Calculated properties

ZnTe (space group P6422)
functional: LAK
volume: 28 Å³/atom
experimental value: ZnTe (F-43m): volume = 28.22 Å³/atom (diffraction)